First-principles data

LuInAl2O6 [R3]
functional: DFT-PBE
hole mass (harmonic mean over directions): 2.266 m_e

PtRuNb2 [No. 123]
functional: rev-vdW-DF2
calculated band gap: 0.00 eV

Pt2Mo-type Ni2V
functional: DFT-PBE
lattice constant a: 2.536 Å
lattice constant b: 3.562 Å
lattice constant c: 7.613 Å
density: 8.127 g/cm³
mean distance to the nearest neighbour: 2.523 Å
shortest distance between two atoms: 2.520 Å
measured: a = 2.559, b = 3.549, c = 7.641 Å (diffraction, on the paper's own axes)

CdAg2 [No. 71], (010) surface plane, film 8.3 angstroms in thickness
functional: vdW-DF-cx
remark: doubtful: it includes the strain energy of another functional's geometry
surface energy: 1.20 J/m2

Al3PAs2 [P3m1], (11-20) surface, 4.0 Å film
functional: HSEsol
electron affinity: 3.50 eV

rock-salt zirconium(III) nitride, (001) surface plane, film 20.4 angstroms in thickness
functional: DFT-PBE
remark: doubtful: it includes the strain energy of another functional's geometry
surface energy: 1.31 J/m2

Si3CGe2 [No. 156], neutral Ge vacancy (site 1 of 4), periodic cell with 36 atoms
functional: DFT-PBE
calculated gap between filled and empty levels: 0.000 eV

Ga4PN3 [No. 215]
functional: optB88-vdW
energy of formation: -0.44 eV/atom